spherocobaltite (CoCO3) was studied in CHGNet 0.3.0 (machine-learned potential), where its mean atomic volume equals 9.7 Å^3/atom. In experiments on it, the volume is 9.39 Å³/atom (diffraction).